First-principles data

| crystal | space group | case | expt. | functional | remark | result |
|---|---|---|---|---|---|---|
| Ni3Ir2Zn4GeSb | P3m1 | - | - | DFT (r2SCAN) | the magnetic order is undecided | magnetic moment 0.00 μB/atom |
| Ga3GeSe3 | R3m | - | - | r2SCAN+rVV10 | - | formation energy -0.42 eV/atom |
| Zr12PtC8Bi8 | R-3m | - | - | DFT (r2SCAN) | - | volume 19.7 Å³/atom |
| Mg2FeTa2O8 | C2/c | - | - | r2SCAN+U | - | calculated band gap 2.64 eV |
| Ca10(AsO4)6(O2) | P1 | - | - | r2SCAN+rVV10 | - | density 3.76 g/cm³; energy above competing phases -1 meV/atom; cohesive energy 5.26 eV/atom |
| WMoC | P31m | - | - | DFT (r2SCAN) | - | formation energy -0.06 eV/atom |
| Pb3Ti2W2O13 | Fmm2 | (010) surface | - | band alignment in G0W0 (on r2SCAN's bands) | - | ionisation energy by G0W0 9.04 eV; electron affinity by G0W0 at the most stable face 6.97 eV |
| Na3Li2Cu5O6F2 | P2_1/m | - | - | DFT (r2SCAN) | the magnetic order is undecided | largest atomic moment 0.60 μB; magnetisation 0.12 T; size of the spin polarisation at Fermi level 80 %; lead of parallel spins over the best other order 0.0 meV per magnetic atom |
| MgWN2 | P-6m2 | - | - | hybrid DFT (HSE06) | - | calculated band gap 0.57 eV |
| Rb2Mg7Te8 | P-4m2 | - | - | r2SCAN+rVV10 | - | bulk modulus 33 GPa |
| Ni9Pt4SiTe25 | P3 | (0001) surface plane | - | the study of adsorption in HSE06 (starting from r2SCAN's structures) | - | adsorption energy of H by HSE06 -0.59 eV; adsorption energy of S by HSE06 -0.35 eV; adsorption energy of H less that of S by HSE06 -0.24 eV |
| ThNi3 | Cmcm | - | - | r2SCAN+rVV10 | - | shear modulus 39 GPa; Young's modulus 105 GPa |
| K2HgCd2Te4 | Ibam | - | - | DFT (r2SCAN) | - | magnetic moment 0.00 μB/atom |
| Ir3Si2 | P-3m1 | neutral missing iridium atom (v_Ir), μ_Ir at the Ir-rich limit | - | DFT (r2SCAN) | - | formation energy 2.10 eV |
| BiAuO2 | C2/c | (11-1) surface plane | - | DFT (r2SCAN) | - | ionization potential 4.18 eV |
| NaVO3 | P4mm | - | NaVO3 (C2/c): band gap 3.1 eV (powder, 295 K, diffuse reflectance) | hybrid DFT (HSE06) | - | calculated band gap 1.17 eV |